Compound	Space group	measured	Theory	Cell volume per atom [A^3/atom]
hexagonal ZrPdSi (zirconium palladium silicide)	P6̄2m	-	GGA-PBEsol	16.1
monoclinic NiPdIr₄Si₄ (nickel palladium iridium silicide)	C2/m	-	HSE06 hybrid DFT	13.8
monoclinic Sc-Pd-Ga compound ScPd₆Ga₂	C2/m	-	r2SCAN meta-GGA	15.3
tetragonal ClCuIO₂Sr₂	I4mm	-	r2SCAN meta-GGA	20.8
monoclinic Co-Pd-Ni compound Co₂Pd₂Ni₅	C2/m	-	r2SCAN meta-GGA	11.6
hexagonal C₂PSV₄	P6̄m2	-	GGA-PBEsol	10.8
orthorhombic Ba-Ca-Zn compound BaCa₂Zn₁₁	Immm	-	HSE06 hybrid DFT	19.8
monoclinic CuAg₂O (copper silver oxide)	C2/m	-	HSE06 hybrid DFT	14.0
orthorhombic HfPdSi (hafnium palladium silicide)	Pnma	volume = 16.05 Å³/atom (diffraction)	PET-OMAD-S (machine-learned potential)	15.8
CuSbSe	Pmn21	-	PET-MAD-S 1.6 (machine-learned potential)	21.4
trigonal TlNiGaF₆ (thallium nickel gallium fluoride)	P312	-	r2SCAN meta-GGA	15.9
monoclinic Ba-Ir-Rh-In compound BaIrRh₂In₄	C2/m	-	HSE06 hybrid DFT	22.6
cubic ordered KI₀.₇₅Cl₀.₂₅	Pm3̄m	-	GGA-PBEsol	40.6
Ag2PdSn	P-6m2	-	GGA-PBEsol	18.2
NaCaNi4In4	P-1	-	GGA-PBEsol	19.5
SrMg2Ti2O7	Cm	-	rigid-ion Morse (force field)	11.7